First-principles data

Task: estimate the r²SCAN+rVV10 result for ordered Bi<sub>2</sub>Te<sub>1.5</sub>Se<sub>1.5</sub> (R3m) (remark: without LO-TO splitting).
Answer: highest zone-center phonon frequency 166 cm⁻¹
Measurements on Bi2Te1.5Se1.5 (alloy, R-3m) find a highest zone-centre phonon of 161 cm⁻¹ (Raman).

Q: What does r²SCAN with spin–orbit coupling give for HfOs (Pm-3m) (remark: The undoped crystal's own electrons and holes change the coefficient by 10 μV/K or more up to 10²¹ per cm³ at 300 K, up to 10²¹ at 600 K and up to 10²¹ at 900 K, and the second set's often at heavier doping and lower temperature too. Those values hang on the overlap, and on giving electrons and holes the same relaxation time. HSE06 gives these bands no gap)?
A: The undoped Seebeck coefficient with scattering by density of states (300 K) is 2 μV/K, the undoped Seebeck coefficient with scattering by density of states (600 K) is 5 μV/K and the undoped Seebeck coefficient with scattering by density of states (900 K) is 7 μV/K.